crystal	space group	case	functional	remark	result	observed
Co$_{3}$FeMnNi$_{3}$	P4mm	-	rSCAN	doubtful: it includes the strain energy of another functional's geometry	energy of formation -0.09 eV/atom	-
high tridymite (silica)	-	-	GGA-PBEsol	-	mean electron mass 0.59 m_e	SiO2 (amorphous): electron mass = 0.5 m_e (film, tunnelling effective mass, thermally grown thin oxide, Fowler-Nordheim tunnelling)
NiFe	P4/nmm	+2% biaxial strain in the (110) plane, other dimensions held	vdW-DF	-	net moment 1.61 μB/atom	unstrained Fe0.5Ni0.5 (alloy, Fm-3m): saturation moment per atom = 1.65 μB (magnetisation)
InGaPAs	R3m	+1% biaxial strain in the (0001) plane, other dimensions held	GFN1-xTB (tight binding)	-	lowest optical phonon at the zone centre (negative if imaginary) 37.98 cm⁻¹	-
B$_{2}$InN$_{4}$Y	R3m	-	PET-OMAD-S+D3(BJ) (machine-learned potential)	-	lowest optical phonon at the zone centre (negative if imaginary) 69.49 cm⁻¹	-
Cs4MgAs2Cl12	R-3m	-	DFT-LDA	-	hole mass (harmonic mean over directions) 1.762 m_e	-
AsBiMnSr	I4/mmm	-	PET-OMat-S (machine-learned potential)	without LO-TO splitting	top optical phonon 195 cm-1	-
SiGe3C4	P-43m	-	GLLB-SC	-	calculated smallest direct gap 2.839 eV	-
AgAuBi$_{2}$K$_{4}$	C2/m	-	PBE+D3(BJ)	-	calculated smallest direct gap 1.254 eV	-
AsCr$_{2}$Ga	P2$_{1}$	+4.5% [100]/[010] shear strain	GGA-PBEsol	-	mean distance to the nearest neighbour 2.384 Å; shortest distance from Ga to its first shell of neighbours 2.425 Å; longest distance from Ga to its first shell of neighbours 3.033 Å	-
B$_{6}$Fe$_{2}$MnNi$_{3}$	Amm2	-	GGA-PBEsol	-	energy of formation -0.41 eV/atom	-
gallium arsenide	-	-	optB88-vdW	-	volume 24.2 Å³/atom	volume = 22.59 Å³/atom (diffraction)
Li2IrReO6	R3	+2% biaxial strain in the (0001) plane, other dimensions held	GGA-PBEsol	-	mean distance to the nearest neighbour 1.939 Å; shortest distance from Li to its first shell of neighbours 1.986 Å; longest distance from Li to its first shell of neighbours 1.995 Å	-
Al$_{2}$LaO$_{6}$Y	P$\bar{3}$m1	-	MACE-MPA-0 (machine-learned potential)	-	bulk modulus 148 GPa	-
CGe$_{2}$Sn$_{3}$	I$\bar{4}$m2	+4.5% uniaxial strain parallel to [110]	PET-OMAD-S (machine-learned potential)	-	volume 24.1 Å³/atom	-
HfSe$_{2}$Te$_{2}$W	P$\bar{6}$m2	+1% uniaxial strain parallel to [11$\bar{2}$0]	GGA-PBEsol	-	density of states within about 0.2 eV of the Fermi level 0.331 states/eV per atom	-
ordered Ge$_{0.5}$Sn$_{2.5}$N$_{4}$	Pm	-	GGA-PBE	doubtful: the gap is so narrow that the bands may be inverted	mean electron mass 0.11 m_e	-
Mo$_{2}$NiPt$_{4}$Si$_{5}$	Pm	-	PET-OMat-S (machine-learned potential)	-	energy of formation -0.47 eV/atom	-
CdMg$_{2}$S$_{6}$Zn$_{3}$	P3m1	-	GGA-PBEsol	-	hole mass (harmonic mean over directions) 0.584 m_e	-
ordered Cd$_{0.5}$Hg$_{0.5}$Te	P3m1	under 4 GPa	GGA-PBEsol	-	volume 31.8 Å³/atom	-
HfVS4	P-3m1	+2% biaxial strain in the (0001) plane	PBE+D3(BJ)	-	density of states within about 0.4 eV of the Fermi level 0.423 states/eV per atom; spin polarisation near the Fermi level 79.81 %; largest spin moment on one atom 1.161 μB; mean in-plane stress, positive in tension 3.031 GPa	-
Mg2MoB6	P6/mmm	-	PET-OMat-S (machine-learned potential)	without LO-TO splitting	top optical phonon 836 cm-1	-
CIn$_{2}$NTi$_{4}$	P$\bar{3}$m1	-3% uniaxial strain parallel to [11$\bar{2}$0]	MACE-MPA-0 (machine-learned potential)	-	volume 14.7 Å³/atom	-
AsClHg$_{2}$	P3m1	-	TPSS	-	density of states within about 0.2 eV of the Fermi level 0.267 states/eV per atom; mean Fermi velocity 6.889 10⁵ m/s	-